Benchmark for BaTl4 (C2/m)

### Volume
| source | value | notes |
|---|---|---|
| r2SCAN | 32.33 Å³/atom | calculated |
| lab | 30.98 Å³/atom | 293 K, diffraction |